Simulation summary

Formula	Space group	Theory	Mean atomic volume [A^3/atom]	experiment
monoclinic Ga₂GeMgN₄	Pc, no. 7	r2SCAN meta-GGA	11.5	-
monoclinic Cs₂GeSnTe₄	P2₁/c, no. 14	r²SCAN+rVV10	41.7	-
monoclinic Li₂N₄ThW	Pc, no. 7	r2SCAN meta-GGA	14.3	-
hexagonal AlOTi₂	P6₃/mmc, no. 194	r²SCAN+rVV10	12.7	-
Ho2Sc3Se2S4	C2/m	revTPSS	21.0	-
TiCuSn	P63mc	r²SCAN+rVV10	16.6	-
tetragonal AsGe₃O₈	P4̄, no. 81	r2SCAN meta-GGA	16.6	-
Sc4O3	Pm-3m	r2SCAN meta-GGA	12.7	-
monoclinic NiO₂	C2/m, no. 12	r2SCAN meta-GGA	9.1	-
Ca2Nb2O7	Cc	r²SCANh	12.9	Ca2Nb2O7 (Pna21): volume 12.72 Å³/atom (diffraction)
rhombohedral N₄Sc₃Zr₂	R3̄m, no. 166	r2SCAN meta-GGA	13.2	-
tetragonal O₄TiZr	I4₁/a, no. 88	r2SCAN meta-GGA	10.8	-